First-principles data

At the SevenNet-l3i5 (machine-learned potential) level, TiV4W [F-43m] (+2% biaxial strain in the (001) plane, other dimensions held) shows an E_strain of 14.43 meV atom⁻¹ and a mean in-plane stress (negative in compression) of 7.576 GPa.
At the LDA level, Zn2SeTe [R-3m] shows a volume per atom of 19.7 A^3/atom.
At the MACE-MPA-0 (machine-learned potential) level, Sn3GeSi [R3m] shows a volume per atom of 29.4 A^3/atom.
At the BEEF-vdW level, FrCsTiCl6 [F-43m] shows a G_H of 4.58 GPa, a modulus of elasticity (Hill average) of 11.93 GPa, a highest zone-center phonon frequency of the computed cell of 302.7 cm-1, an alloy formation enthalpy from the Fm-3m parent compounds Fr2TiCl6 and Cs2TiCl6 of 0.638 meV atom⁻¹, a ν_H of 0.303 and a polycrystalline longitudinal sound velocity of 2.203 km s⁻¹.
According to r²SCAN+D3(BJ), Bi3S3O2 [I4/mmm] has a volume per atom of 20.5 A^3/atom. Measurements on it find a volume of 20.31 Å³/atom (diffraction).
According to r2SCAN, CaLaRu2Sn2 [P4mm] has a lowest optical phonon frequency at Γ (imaginary shown as negative) of 80.82 cm-1.
According to HSE06, TaWN [P4/nmm] has a B_0 of 352 GPa.
According to HSE06, Nb2TiSiC4 [P3m1] (+1.5% shear strain between [1-100] and [0001]) has a calculated band gap of 0.00 eV.
According to HSE06, TlPbGaH6 [P3m1] has a lowest optical phonon frequency at Γ (imaginary shown as negative) of -202.6 cm-1.
According to r2SCAN, Ti4Cd [Fmmm] has an electronic density of states near the Fermi level (within about 0.4 eV) of 1.089 states/eV per atom and a highest zone-center phonon frequency of the computed cell of 279.0 cm-1.
At the HSE06 level, Ba2LaRuO6 [R-3] (remark: not the ground state) shows a net magnetization of 0.30 μB per atom.
At the HSE06 level, Ba4H4ICl3 [I4mm] shows a calculated band gap of 4.32 eV.